First-principles data

AuCdSn2 (space group P-6m2), P-6m2 site ordering, fraction of unlike pairs = 25% by DFT (PBE) => electronic DOS in a window of about ±0.4 eV centered on the Fermi energy 0.435 states/eV per atom
Cs3AlO3 (space group P21/c) by DFT (PBEsol) => a 7.798 Å, lattice parameter b 12.83 Å, lattice parameter c 7.085 Å, theoretical density 4.855 g cm⁻³, mean nearest-neighbour distance 2.243 Å, conventional unit cell angle β 113.9 degrees
2H-silicon carbide (space group P6_3mc), under biaxial strain of +1.5% in the (10-10) plane, other dimensions fixed by DFT (PBEsol) => mean nearest-neighbour distance 1.895 Å, distance from silicon to the closest atom in its first coordination shell 1.895 Å, distance from Si to its farthest first-shell neighbor 1.923 Å
SrAl2NbO6 (space group P4/mmm) by DFT-LDA => electronic DOS in a window of about ±0.2 eV centered on the Fermi energy 0.212 states/eV per atom
InGaNSb (space group R3m), biaxial ε∥ = +1.6%, (0001) plane by DFT (PBE) => electronic DOS in a window of about ±0.2 eV centered on the Fermi energy 0.207 states/eV per atom
Hf2TiVO8 (space group P2), under uniaxial strain of -2.4% in the [010] direction by MACE-MPA-0 (machine-learned potential) => strain energy Es 3.500 meV atom⁻¹, σ (uniaxial, tension positive) -3.521 GPa
zinc metasilicate (space group Cm), under uniaxial strain of -2% in the [001] direction by DFT (PBEsol) (remark: doubtful) => hole effective mass (harmonic mean over directions) 1.424 m0
cubic perovskite yttrium orthoaluminate, at a pressure of 5 GPa by MACE-MPA-0+D3(BJ) (machine-learned potential) => volume 10 Å³ per atom [measured: YAlO3 (P63/mmc) at ambient pressure: volume = 12.34 Å³/atom (diffraction)]
CoCu (space group P3m1), biaxial ε∥ = -0.75%, (0001) plane by r2SCAN meta-GGA => electronic DOS in a window of about ±0.2 eV centered on the Fermi energy 0.524 states/eV per atom, spin polarization near the Fermi level -48.34 %, largest local magnetic moment (spin contribution) 1.886 μB
TiWO5 (space group Pm), at a pressure of 5 GPa by DFT (PBE) (remark: doubtful) => me* 0.68 m0
AsSbS3, sheet by WC (remark: doubtful) => VBM depth below vacuum 5.7 eV
PbVNAs (space group P3m1) by DFT (PBE) => ΔEf -0.2 eV per atom